C5H11NO (Fdd2): calculated and measured properties

Volume. Calculations give 7.72 Å³/atom with r2SCAN+rVV10. In the lab it is 8.20 Å³/atom (100 K, diffraction).